{"formula": "LiNbS₃", "sg": "R3̄", "case": "(112̄0) surface, 9.2 Å film", "xc": "HSE06@PBE", "computed band gap [eV]": 1.75}
{"formula": "YInGeSiO₇", "sg": "P1", "xc": "DFT (PBE)", "volume [Å³ per atom]": 13.4}
{"formula": "HfWC", "sg": "P3m1", "case": "(11-20) surface, 6.2 Å film", "xc": "DFT (PBE)", "surface energy [J/m²]": 2.96}
{"formula": "ordered RbO₃I₀.₅Br₀.₅", "sg": "R3m", "xc": "r²SCAN+D3(BJ)", "computed widest gap near the Fermi level [eV]": 3.563, "computed gap between filled and empty levels [eV]": 3.563}
{"formula": "bismuth oxyselenide", "sg": "I4/mmm", "xc": "r2SCAN meta-GGA", "lattice constant a [Å]": 3.896, "lattice constant c [Å]": 12.29, "experiment": "a = 3.886, c = 12.207 Å (high-resolution X-ray diffraction)"}
{"formula": "Ge₄HfSn₂SiO₁₆", "sg": "P1", "xc": "r2SCAN meta-GGA", "volume [Å³ per atom]": 16.2}
{"formula": "t-zirconium oxide", "xc": "DFT-LDA", "computed widest gap near the Fermi level [eV]": 3.881, "computed gap between filled and empty levels [eV]": 3.881, "experiment": "band gap 5.8 eV (tetragonal)"}
{"formula": "B12P6As3BiSb2", "sg": "Pm", "xc": "DFT-LDA", "computed widest gap near the Fermi level [eV]": 0.430, "computed gap between filled and empty levels [eV]": 0.430}
{"formula": "zinc(II) sulfide", "sg": "Cm", "case": "I_S defect (site 4 of 5), 1 in 15", "xc": "r²SCAN+SOC", "remark": "doubtful: it includes the strain energy of another functional's geometry", "substitution energy [eV]": 3.17}
{"formula": "CoPtSi₂", "sg": "Pmn2₁", "case": "Ga_Pt defect, 1 in 8", "xc": "PET-MAD-S 1.6 (machine-learned potential)", "substitution energy [eV]": 2.46}
{"formula": "ordered Zr₀.₅Ti₀.₅O₂", "sg": "P2/c", "xc": "DFT (PBE)", "static permittivity": 29.6, "experiment": "Zr0.5Ti0.5O2 (alpha-PbO2 type, Pbcn): static permittivity 42.4 (ceramic, at 8.3 GHz)"}
{"formula": "HfSnO₄", "sg": "Cmmm", "case": "(010) surface, 6.9 Å film", "xc": "DFT (PBEsol)", "remark": "doubtful: it includes the strain energy of another functional's geometry", "surface energy [J/m²]": 1.07}